Calculated properties

We ran HSE on hexagonal zinc telluride (P63mc) and found that its calculated direct band gap is 2.18 eV, its calculated Eg (with SOC) is 1.87 eV, its theoretical density is 5.51 g cm⁻³ and its signed distance to the hull of all other phases (positive above) is 6 meV atom⁻¹. Measurements on ZnTe (P63mc) find a band gap of 2.3 eV (nanostructure, micro-photoluminescence of single nanowires at room temperature). Measurements on ZnTe (zincblende, F-43m) find a density of 5.636 g/cm³. We ran phonons at Γ and the response to a field (r2SCAN) on rhombohedral ordered Ga0.5Al0.5As0.5P0.5 (R3m) (temperature: 600, bands: hse06, carriers: holes, doping: 19) and found that its DC dielectric constant specified in the AMSET settings is 11.1 and its effective POP energy is 47 meV. We ran r2SCAN+rVV10, averaged at 300 K on gamma-indium(III) selenide and found that its average effective mass of holes is 2.10 m₀. When Zr2TaC2 (C2/m) is calculated with r²SCAN, the phonon-limited resistivity at 300 K along the most conductive direction (r2SCAN) is 18.36 μΩ cm, the resistivity anisotropy ρ_max/ρ_min (r2SCAN) is 2.01, the ρph(77 K) from Ziman's formula with r2SCAN is 2.53 μΩ cm, the r2SCAN phonon-limited TCR at 300 K is 0.434 % per K, the Drude mean free time of electrons at 300 K from the r2SCAN functional is 24.8 fs and the plasma energy ħω_p (r2SCAN) is 2.82 eV. When cubic Ni2TiSi (Fm-3m) is calculated with r²SCAN, the theoretical density is 6.78 g cm⁻³, the signed distance to the hull of all other phases (positive above) is 109 meV atom⁻¹, the cohesive energy is 5.30 eV atom⁻¹ and the total DOS at the Fermi energy is 0.54 per eV per atom. We ran r2SCAN+rVV10 on tetragonal Y5AuTe4 (310) (I4/m) and found that its work function φ is 3.24 eV. We ran r²SCAN on breyite (CaSiO3) (P-1) and found that its a-axis lattice thermal conductivity at 300 K (r2SCAN, phonon BTE) is 2.80 W m-1 K-1, its b-axis lattice thermal conductivity at 300 K from the Boltzmann transport equation with r2SCAN is 2.82 W m-1 K-1, its phonon thermal conductivity along the c axis at 300 K from r2SCAN Boltzmann transport calculations is 2.81 W m-1 K-1, its phonon mean free path at 50% cumulative lattice thermal conductivity at 300 K (BTE, r2SCAN) is 18.8 nm, its direction-averaged phonon thermal conductivity of the isotopically pure crystal at 300 K from the Boltzmann transport equation with r2SCAN is 2.97 W m-1 K-1 and its r2SCAN BTE 4ph share of heat-carrying phonon scattering at T = 300 K is 6.9 %. As measured, CaSiO3 (P-1) has a thermal conductivity of 4.04 W/(m K) (wollastonite, 298 K) and a thermal conductivity of 4.03 W/(m K) (wollastonite, polycrystal, 298 K, average over crystal orientations). When orthorhombic V5Cr (Cmmm) is calculated with r²SCAN, the net magnetization is 0.20 μ_B/atom. When monoclinic LiTi(HAsO4)(AsO4) (Pc) (temperature: 300) is calculated with r2SCAN+U, the r²SCAN+U Boltzmann transport lattice thermal conductivity κ_lat along [001] at 300 K is 1.75 W m-1 K-1. When orthorhombic Dy2TeSe2 (Pnma) is calculated with r2SCAN+rVV10 (remark: 4f moments left out), the net magnetization is 0.00 μ_B/atom. When alpha-tetraphosphorus pentasulfide is calculated with HSE, the calculated bandgap is 3.18 eV. We ran r2SCAN+rVV10 on monoclinic Ac3Zn2Si4 (310) (C2/m) and found that its surface energy per unit area is 1.13 J/m².